Simulation summary

Measurements on unstrained Ag2ZnSiS4 (Pc) find an optical gap of 3.28 eV (at an unstated temperature, by diffuse reflectance spectroscopy). We ran GLLB-SC on wurtz-kesterite Ag₂ZnSiS₄ (uniaxially strained by +1.5% along [010]) and found that its computed band-gap energy is 3.25 eV.